According to r²SCAN, GeSiS3 (P2_1/c) has a magnetic moment of 0.0 μB per atom.
According to r2SCAN+rVV10, Zn3BeS4 (R3m) has a magnetic moment of 0.0 μB per atom.
At the r2SCANh level, SrSc2Te4 (Pnma) shows a magnetic moment of 0.0 μB per atom.
According to HSE, Ca4Bi2O9 (P-3c1) has a magnetic moment of 0.0 μB per atom.
According to r²SCAN, GdCo5 (P6/mmm) has a magnetic moment of 0.1 μB per atom. Measurements on GdCo5 (P6/mmm) find a net moment of 0.29 μB/atom (at 4 K, by SQUID magnetometry, on a single crystal).
At the r²SCAN level, Sr4Al6O12Te (I-43m) shows a magnetic moment of 0.0 μB per atom.
At the r²SCAN level, Y6Ga2Al (Immm) shows a magnetic moment of 0.0 μB per atom.
According to r²SCAN, Sc3FeAl3Ge2 (P-62m) has a magnetic moment of 0.0 μB per atom.